[DFT-PBEsol] Y2ScAlN4 (11-20) surface (R3m, rhombohedral), 6.5 Å thick: specific surface energy = 2.0 J/m²
[DFT (LDA)] GeH (P-3m1), sheet, 1 layer: electron affinity (EA) = 3.7 eV
[DFT-PBE] CsRbPtCl6 (F-43m, cubic): V/N = 31 A^3/atom
[DFT-PBE] lanthanum tantalate (LaTaO4) (C2/m, monoclinic): V/N = 17 A^3/atom [experiment: LaTaO4 (Cmc21): volume 13.63 Å³/atom (diffraction)]